crystal & space group & system & experimental value & method & remark & result \\
\hline
hexagonal AlB2Sb3 & P-6m2 & - & - & r2SCAN & doubtful: it includes the strain energy of another functional's geometry & E_form 0.51 eV atom⁻¹ \\
MgO & P63mc & - & MgO (Fm-3m): Young's modulus 303.4 GPa (ceramic); MgO (phase not stated): shear modulus 132 GPa (100 K, isotropic average) & PBE & - & shear modulus (VRH average) 48.38 GPa; Young's modulus E in the Hill approximation 127.2 GPa; elastic stiffness c11 184.1 GPa; elastic stiffness c12 96.88 GPa; elastic stiffness c13 66.60 GPa \\
monoclinic Co2PtNiSi4 & Pm & +2% (010) biaxial strain, out-of-plane dimension fixed & - & vdW-DF-C09 & - & density of states N(E) averaged over approximately EF ± 0.2 eV 0.351 states/eV per atom; strain energy 13.14 meV per atom; avg. in-plane stress (+ = tension) 7.768 GPa \\
NaCl (table salt) & - & - & NaCl (Fm-3m): highest zone-centre phonon 164 cm⁻¹ (film, far-infrared transmission) & PBEsol & without LO-TO splitting & maximum zone-center phonon frequency (no LO-TO splitting) 171 cm⁻¹ \\
orthorhombic LiSn2C4 & Amm2 & - & - & rev-vdW-DF2 & - & E_form 0.69 eV atom⁻¹ \\
ZrWC & P3m1 & -2.25% biaxial strain in the (11-20) plane & - & r2SCAN & - & unit-cell parameter a 3.100 Å; unit-cell parameter c 4.955 Å; ρ 11.34 g/cm^3; ⟨dNN⟩ 2.155 Å; shortest W–neighbor distance in the first coordination shell 2.114 Å; distance from W to its farthest first-shell neighbor 2.152 Å \\
rhombohedral TaWC2 & R-3m & uniaxial strain ∥ [1-100]: -1.2% & - & PBE & doubtful: the k-mesh, or the interpolation on it, may be too coarse & density of states N(E) averaged over approximately EF ± 0.2 eV 0.379 states/eV per atom \\
NaCd & Pmmn & - & - & PW91 & - & calculated bandgap energy 0.00 eV \\
orthorhombic AuO2 (gold dioxide) & Cmcm & - & - & PBE+D3(BJ) & - & unit-cell parameter a 3.042 Å; b lattice parameter 10.73 Å; unit-cell parameter c 5.118 Å; ρ 9.107 g/cm^3; ⟨dNN⟩ 1.985 Å; shortest O–neighbor distance in the first coordination shell 1.984 Å \\
cubic AlF3 (aluminium fluoride) & Pm-3m & - & AlF3 (R-3c): band gap 11.0 eV (approximate value) & HSE06 & - & calculated minimum vertical band gap 10.77 eV \\
Ta3VO10 & Pm & -0.8% biaxial strain in the (001) plane & - & PBEsol & - & electron effective mass m* 2.38 m0 \\
orthorhombic Ge3Si2C & Imm2 & uniaxial strain ∥ [001]: +3% & - & TPSS & - & density of states N(E) averaged over approximately EF ± 0.2 eV 0.074 states/eV per atom \\
Al3P2As & P3m1 & +1.5% uniaxial strain along [1-100], other dimensions held & - & PBE & - & ⟨dNN⟩ 2.414 Å; shortest As–neighbor distance in the first coordination shell 2.449 Å; distance from As to its farthest first-shell neighbor 2.491 Å \\
tetragonal PbRuO2Se & P4/mmm & at 15 gigapascals & - & PBE & - & unit-cell parameter a 3.911 Å; unit-cell parameter c 4.867 Å; ρ 9.350 g/cm^3; ⟨dNN⟩ 2.213 Å; mean bond length between the Pb site and its 4 nearest neighbours 2.766 Å \\
CoFe & P-3m1 & -1.5% biaxial strain in the (10-10) plane, other dimensions held & - & PBEsol & doubtful & ⟨dNN⟩ 2.371 Å; shortest Co–neighbor distance in the first coordination shell 2.398 Å; distance from Co to its farthest first-shell neighbor 2.442 Å \\
orthorhombic Pb3HfTi2O9 & Pmm2 & - & - & r2SCAN & - & E_form -2.67 eV atom⁻¹ \\
trigonal CrTiMoN3 & P3m1 & - & - & PET-OMat-S (machine-learned potential) & - & lowest Γ-point phonon frequency excluding acoustic modes (imaginary reported as negative) 71.73 cm⁻¹ \\
rhombohedral BiGaO3 & R-3c & - & - & HSE06@PBE & - & calculated minimum vertical band gap 3.711 eV \\
MoWO6 & P4/mmm & +1.5% biaxial strain in the (001) plane & - & r2SCAN & - & strain energy 12.28 meV per atom; avg. in-plane stress (+ = tension) 9.220 GPa \\
cubic perovskite KTO & - & - & electron mass 0.8 m_e (perovskite, density-of-states, Seebeck coefficient) & rVV10 & - & electron effective mass m* 0.41 m0 \\
monoclinic ordered Mg0.875Zn0.125O & P2/m & at 4.5 gigapascals & - & SevenNet-0 (machine-learned potential) & - & mean atomic volume 9.4 A^3/atom \\
tetragonal ordered PdGe0.5Si0.5 & P4/mmm & - & - & AM05 & - & E_form -0.40 eV atom⁻¹ \\
rhombohedral ordered Mg0.4Zn0.6O & R-3m & uniaxial strain ∥ [11-20]: +2% & - & PBE & - & mh* (harmonic average over directions) 1.196 m0; strain energy 2.433 meV per atom; axial stress under uniaxial loading (tensile positive) 3.998 GPa \\
orthorhombic perovskite BTO & - & -1.2% biaxial strain parallel to (100) & - & revPBE & - & lowest Γ-point phonon frequency excluding acoustic modes (imaginary reported as negative) -134.9 cm⁻¹ \\
rhombohedral Cs4BiTaCl12 & R-3m & +1% biaxial strain parallel to (0001) & - & PET-MAD-S 1.6+D3(BJ) (machine-learned potential) & - & strain energy 0.419 meV per atom; avg. in-plane stress (+ = tension) 0.207 GPa \\
RbKS3 & Cmc21 & +3% uniaxial strain along [001], other dimensions held & - & PBEsol & - & ⟨dNN⟩ 2.537 Å; shortest K–neighbor distance in the first coordination shell 3.104 Å; distance from K to its farthest first-shell neighbor 3.732 Å \\
orthorhombic ordered Ta0.5Nb0.5As0.5P0.5 & Imm2 & at 5 gigapascals & - & PBE & - & density of states N(E) averaged over approximately EF ± 0.2 eV 0.164 states/eV per atom \\
rhombohedral NdAuAl4Ge2 & R-3m & -1% biaxial strain parallel to (10-10) & - & PET-OMat-S (machine-learned potential) & - & strain energy 1.674 meV per atom; avg. in-plane stress (+ = tension) -1.330 GPa \\
HfSiC2 & P3m1 & - & - & r2SCAN & - & E_form -0.22 eV atom⁻¹ \\
CaCu5-type lanthanum pentanickel & - & - & - & PBEsol & - & magnetic moment 0.13 μB/atom \\
orthorhombic MoCoNiSi6 & Imm2 & - & - & PET-OMat-S (machine-learned potential) & - & shear modulus (VRH average) 54.26 GPa; Young's modulus E in the Hill approximation 145.2 GPa \\
tetragonal CaPbSn2O6 & P4/mmm & - & - & MACE-MPA-0 (machine-learned potential) & - & lowest Γ-point phonon frequency excluding acoustic modes (imaginary reported as negative) -128.4 cm⁻¹ \\